{"compound": "wurtzite lithium chloride", "method": "Kwant, on bands from HSE06 with spin-orbit coupling", "remark": "or more", "zero-bias tunneling resistance [log₁₀ of Ω cm²]": 5}
{"compound": "Pr2Ir3Al9", "space_group": "Cmcm", "system": "(100) surface", "method": "r2SCAN meta-GGA", "γ_surf [J m-2]": 1.68}
{"compound": "Al1 Dy1 Ni1", "space_group": "P6̄2m", "method": "r2SCAN meta-GGA", "shear modulus [GPa]": 22, "Young's modulus [GPa]": 62}
{"compound": "La3 Te4", "space_group": "I4̄3d", "method": "DFT (PBEsol)", "cell volume per atom [Å^3/atom]": 30.9, "experiment": "volume = 31.88 Å³/atom (diffraction)"}
{"compound": "Ba1 F1 S1", "space_group": "C2/m", "method": "HSE06 hybrid DFT", "computed E_gap [eV]": 3.65, "experiment": "band gap = 2.7 eV (optical reflectance)"}
{"compound": "3R-CuRhO₂", "method": "DD-r²SCANH with spin-orbit coupling", "computed E_gap [eV]": 1.91, "experiment": "optical gap = 1.9 eV (roughly, at an unstated temperature, by diffuse reflectance, on a powder)"}
{"compound": "Be2 P4 Pb1 Si1", "space_group": "I4̄", "system": "(101) slab", "method": "r2SCAN meta-GGA", "remark": "may be polar", "γ_surf [J m-2]": 0.93}
{"compound": "Hf1 O1 Zr3", "space_group": "P1̄", "method": "r2SCAN meta-GGA", "formation enthalpy [eV per atom]": -1.21}